At the PBEsol level, Rb3MoSe4 (I-43m, no. 217) shows a V/N of 34 A^3/atom.

At the PBEsol level, SrBiCuS2Te (Cmcm, no. 63) shows a V/N of 26 A^3/atom.

At the rVV10 level, Pd2GeO6 (C2/m, no. 12) shows a V/N of 12 A^3/atom.

According to r²SCAN, Mg2Ag3PdZn2 (Fmmm, no. 69) has a V/N of 16 A^3/atom.

At the LDA level, La2Zn3Ga2 (C2/m, no. 12) shows a V/N of 20 A^3/atom.

According to r²SCAN+SOC, Ti2W (I4/mmm, no. 139) has a V/N of 17 A^3/atom.

At the PET-MAD-S 1.6 (machine-learned potential) level, SrCdSbBr (C2/m) shows a V/N of 33 A^3/atom.

At the r²SCAN level, Cs3NaAu2As2 (Pm) shows a V/N of 35 A^3/atom.

According to PBEsol, Rb2Tl3AgO2S (Pmm2, no. 25) has a V/N of 29 A^3/atom.

At the r²SCAN level, KNaPdAs2 (Cmcm, no. 63) shows a V/N of 25 A^3/atom.

According to rVV10, Nb2MoWSe8 (Pmm2) has a V/N of 22 A^3/atom.

At the r²SCAN level, FePt3Ni3 (R3m, no. 160) shows a V/N of 13 A^3/atom.

At the MACE-MPA-0 (machine-learned potential) level, inverse perovskite Sr3SnO shows a V/N of 27 A^3/atom.

At the r²SCAN level, Ag2In2Te3Se (C2, no. 5) shows a V/N of 32 A^3/atom.

As measured, FeNi (P4/mmm) has a volume of 11.49 Å³/atom (diffraction). According to PBEsol, L10 FeNi (P4/mmm) has a V/N of 11 A^3/atom.

According to r²SCAN+rVV10, VCr3Rh20 (Fmm2, no. 42) has a V/N of 13 A^3/atom.

As measured, YH2 (Fm-3m) has a volume of 12.02 Å³/atom (diffraction). According to MACE-MPA-0 (machine-learned potential), fcc YH2 has a V/N of 12 A^3/atom.

According to LDA, MgAl2Se2S2 (C2, no. 5) has a V/N of 22 A^3/atom.

According to r²SCAN, Sc2Mn2SiGe (Pmn21, no. 31) (remark: not the ground state) has a V/N of 17 A^3/atom.

According to r²SCAN, Mg2SbPO6 (Cmcm) has a V/N of 12 A^3/atom.

At the r²SCAN level, Sc3S2 (R-3c, no. 167) shows a V/N of 20 A^3/atom.

According to r²SCAN, La4Zn4Si3Ge (Imm2) has a V/N of 23 A^3/atom.

According to r²SCAN, Ba2Ca2Sn2AsP3 (Cm, no. 8) has a V/N of 29 A^3/atom.

According to r²SCAN+rVV10, Rb2MgZn2Se4 (C2/m, no. 12) has a V/N of 26 A^3/atom.

At the PET-OMat-S (machine-learned potential) level, La2Ni2Ga (P4/mbm, no. 127) shows a V/N of 21 A^3/atom.

At the SevenNet-l3i5 (machine-learned potential) level, Ca3Ir4Sn4 (I-43m, no. 217) shows a V/N of 24 A^3/atom.

According to r²SCAN, ZrTi4Pt (Cmmm, no. 65) has a V/N of 18 A^3/atom.

According to HSE06, Ni2PtAgCu4 (Pmm2) has a V/N of 13 A^3/atom.

According to MACE-MPA-0 (machine-learned potential), Mg2Ag2BiSb (Imma, no. 74) has a V/N of 23 A^3/atom.

According to rVV10, InSe2 (C2/m, no. 12) has a V/N of 27 A^3/atom.

According to r²SCAN, SnSi8C (Cm, no. 8) has a V/N of 19 A^3/atom.

At the rev-vdW-DF2 level, SrCaIr4In4 (Cmmm) shows a V/N of 22 A^3/atom.